First-principles data

DFT (PBEsol) gives manganese monotelluride (P6_3/mmc) (+1.5% (11-20) biaxial strain) a mean Fermi velocity of 3.331 10⁵ m/s, a largest spin moment on one atom of 3.646 μB, an energy relative to the unstrained cell of 1.500 meV/atom and a mean in-plane stress, positive in tension of 1.134 GPa. In experiments on MnTe (P63/mmc), the ordered moment is 4.62 μB (for Mn, at 2 K, by neutron diffraction, on a single crystal).